Simulation summary

crystal, symmetry, system, method, remark, result, experimental value
CsBr2F, P4/mmm, +3% biaxial strain in the (001) plane, WC, -, volume 35 Å³ per atom, -
HfTiN2, R3m, -, PET-OMat-S (machine-learned potential), -, E_form -1.5 eV per atom, -
NbCo2Al, No. 123, at the lattice parameters of NbRu2Al, LDA, without LO-TO splitting, highest-frequency Γ mode without LO–TO splitting 287 cm⁻¹, -
AgCuAl2, P4/mmm, -, EAM (force field), doubtful: it relaxed to a cell whose proportions differ from the given one's by over 8%; without LO-TO splitting, highest-frequency Γ mode without LO–TO splitting 283 cm⁻¹, -
BeZn2S3, No. 156, under biaxial strain of +2% in the (10-10) plane, PET-OMat-S+D3(BJ) (machine-learned potential), -, volume 18 Å³ per atom, -
Nb (columbium), No. 229, "+1.5% equibiaxial strain in (001), other strain components zero", PBE, -, calculated bandgap energy 0.0 eV, "unstrained Nb (Im-3m): band gap = 0 eV (a metal, no gap)"
MgSiO3 (magnesium metasilicate), No. 167, -, PBEsol, -, minimum optical phonon frequency ω_min at the Γ point (imaginary modes negative) 76.28 cm⁻¹; ε_∞ (isotropic average) 3.288; static refractive index n(0) averaged over directions 1.813; signed birefringence (n_ε − n_ω) 0.004, "MgSiO3 (Pbca): electronic permittivity = 2.69 (along b, 60 K, polarised infrared reflectance); MgSiO3 (clinoenstatite): refractive index = 1.66 (at 589 nm, single value); MgSiO3 (enstatite, Pbca): size of the birefringence = 0.01 (at 589 nm)"
hexagonal cadmium(II) selenide, -, at a pressure of 0.5 GPa, AM05, -, volume 28 Å³ per atom, CdSe (P63mc) at ambient pressure: volume = 28.05 Å³/atom (diffraction)
In2AlP2Sb, No. 156, -, PBEsol, -, bulk modulus 59 GPa, -
Pd (palladium), No. 225, under biaxial strain of -3% in the (001) plane, r²SCAN, -, volume 15 Å³ per atom, unstrained Pd (Fm-3m): volume = 14.71 Å³/atom (diffraction)
NbIrCo2, No. 123, -, PBE, -, calculated bandgap energy 0.0 eV, -
fluorite-type silicon(IV) oxide, No. 225, -, revPBE, -, E_form -1.3 eV per atom, "SiO2 (cristobalite): formation enthalpy = -909.5 kJ/mol, or -3.142 eV/atom (298 K, marked uncertain)"
TiWRuNi, No. 216, -, PET-OMat-S (machine-learned potential), doubtful: the cell is unstable against strain in DFT, elastic stiffness c11 163.8 GPa; elastic stiffness c12 240.4 GPa; elastic stiffness c44 47.31 GPa, -
WC-type tantalum(III) nitride, -, +3% [0001] uniaxial strain, r²SCAN, -, volume 11 Å³ per atom, unstrained TaN (P-6m2): volume = 10.78 Å³/atom (diffraction)
C, Fd-3m, -0.8% uniaxial strain along [001], PET-OMat-S (machine-learned potential), -, mean phonon thermal conductivity κ_ph at a temperature of 300 K 2272 W/(m K); κ_lat ⊥ c at 300 K 2274 W/(m K); lattice thermal conductivity in the c direction at 300 K 2269 W/(m K); average lattice thermal conductivity of the isotopically pure crystal at 300 K 3213 W/(m K), "unstrained C (Fd-3m): thermal conductivity = 2400 W/(m K) (single crystal, 295 K); unstrained C (diamond, Fd-3m): thermal conductivity = 2000 W/(m K) (293 K), thermal conductivity = 2000 W/(m K)"
AuGa2, Fm-3m, "+3% biaxial strain in the (001) plane, other dimensions held", PBEsol, -, basal-plane ρλ 10.04 10⁻¹⁶ Ω m²; ρλ along the c-axis 10.84 10⁻¹⁶ Ω m²; average of the two in-plane principal stresses (tension taken as positive) 4.724 GPa, -
antifluorite disodium selenide, -, -, PBE+D3(BJ), -, volume 26 Å³ per atom, volume = 26.31 Å³/atom (diffraction)
TaWC, P3m1, -, PBE, -, density of states within about 0.2 eV of the Fermi energy 0.326 states/eV per atom; mean Fermi velocity ⟨v_F⟩ 6.757 10⁵ m/s, -
4H-zinc monosulfide, -, P63mc before relaxation, PBEsol, -, volume 19 Å³ per atom, "volume = 19.81 Å³/atom (4-layer polytype, diffraction)"
zinc-blende GaAs, F-43m, -1.5% uniaxial strain along [110], r²SCAN, -, "strain energy 2.038 meV per atom; σ (uniaxial, tension positive) -1.865 GPa", -
L12 Ag3Au, No. 221, at the lattice parameters of Ag3In, WC, -, mean Fermi velocity ⟨v_F⟩ 10.23 10⁵ m/s, -
cubic gallium monophosphide, -, at a pressure of 0.5 GPa, PET-MAD-S 1.6 (machine-learned potential), -, volume 20 Å³ per atom, GaP (F-43m) at ambient pressure: volume = 20.24 Å³/atom (diffraction)
B1 columbium carbide, -, under biaxial strain of +2% in the (001) plane, r²SCAN, -, density of states within about 0.2 eV of the Fermi energy 0.369 states/eV per atom; mean Fermi velocity ⟨v_F⟩ 8.199 10⁵ m/s; unscreened plasma energy averaged over polarisation directions 7.480 eV; intraband plasma frequency ω_p (E ∥ ab) 7.432 eV; Drude ħω_p (c-axis component) 7.577 eV; mean ρ_0 × λ over crystal directions 7.282 10⁻¹⁶ Ω m², -
SnHgS2, No. 115, -, PBEsol, -, volume 29 Å³ per atom, -
TiSiC2, R3m, -, PET-OMat-S (machine-learned potential), -, Hill-averaged shear modulus G_H 68.15 GPa; Young's modulus E in the Hill approximation 180.6 GPa; elastic stiffness c11 316.6 GPa; elastic stiffness c12 100.8 GPa; elastic stiffness c13 92.49 GPa; elastic stiffness c33 346.8 GPa, -
hcp zinc metal, No. 194, -, PBE+D3, -, volume 14 Å³ per atom, volume = 15.21 Å³/atom (diffraction)
Al2AsSb, P-4m2, "+1.5% biaxial strain in the (001) plane, other dimensions held", PBE+D3(BJ), -, electron band mass 0.11 m₀, -
TlYS2, No. 166, at the lattice parameters of KYS2, PBEsol, -, calculated bandgap energy 1.3 eV, -
LiTiTe2, P-3m1, -, PBE, -, net spin moment 0.2 μ_B/atom, -
ZrTaC2, No. 123, 1/1 superlattice, r²SCAN, -, electrical resistivity at 300 K 20 uOhm cm, -
InBN2, No. 115, -, PET-OMat-S (machine-learned potential), -, bulk modulus 199 GPa, -
rock salt titanium(III) nitride, No. 225, -, PBE, -, density of states within about 0.2 eV of the Fermi energy 0.429 states/eV per atom; mean Fermi velocity ⟨v_F⟩ 6.964 10⁵ m/s, -